DFT results

B2 RbI by r2SCAN+rVV10 -> average volume per atom 41.7 Å3/atom; vs expt.: RbI (Fm-3m): volume 49.47 Å³/atom (diffraction)
La4Rh2Au [I-42d] by r2SCAN -> average volume per atom 27.2 Å3/atom
CsAgPaSe4 [P21/m] by r2SCAN+rVV10 -> average volume per atom 28.3 Å3/atom
Nb6W5Al [Immm] by r2SCAN -> average volume per atom 16.9 Å3/atom
Cs3La2CeS6 [C2/m] by r2SCAN+rVV10 -> average volume per atom 32.0 Å3/atom
Ti2AuB2 [Cmmm] by r2SCAN -> average volume per atom 11.8 Å3/atom
Ca3PbS4 [Pmmm] by r2SCAN -> average volume per atom 24.1 Å3/atom
Nb7Fe6B8 [P6/m] by r2SCAN -> average volume per atom 10.9 Å3/atom
Cu3CoCl2F6 [C2/m] by r2SCAN+U -> average volume per atom 13.9 Å3/atom
LaRhSi3 [I4mm] by r2SCAN -> average volume per atom 18.0 Å3/atom
LiMnP2O7 [C2] by r2SCAN+U -> average volume per atom 10.6 Å3/atom; vs expt.: LiMnP2O7 (P21): volume 11.58 Å³/atom (diffraction)
ScIr2In [P4/mmm] by r2SCAN -> average volume per atom 16.5 Å3/atom
Na2Se2O7 [P-1] by r2SCAN -> average volume per atom 14.0 Å3/atom
CuCdCl4 [C2/c] by r2SCAN+rVV10 -> average volume per atom 22.7 Å3/atom
C14H8Cl2N4 [P21/c] by r2SCAN+rVV10 -> average volume per atom 10.8 Å3/atom
RbCdAuSe2 [Cmme] by r2SCAN+rVV10 -> average volume per atom 28.5 Å3/atom
RuRhPt [I4mm] by r2SCAN -> average volume per atom 14.2 Å3/atom
InVF2 [R-3m] by r2SCAN+U+rVV10 -> average volume per atom 18.4 Å3/atom
schuetteite (Hg3O2(SO4)) [P3121] by r2SCAN+rVV10 -> average volume per atom 14.4 Å3/atom; vs expt.: Hg3O2(SO4) (P31): volume 14.37 Å³/atom (diffraction)
Rh5Pt4 [I4/mmm] by r2SCAN -> average volume per atom 14.4 Å3/atom
La3MgCo8 [P3m1] by r2SCAN -> average volume per atom 16.3 Å3/atom
PaTcPO [P4/nmm] by r2SCAN -> average volume per atom 15.3 Å3/atom
BaCe2MnN4 [Cmcm] by r2SCAN -> average volume per atom 16.4 Å3/atom
K2ScSi4O10F [I4/m] by r2SCAN -> average volume per atom 14.3 Å3/atom; vs expt.: volume 14.24 Å³/atom (diffraction)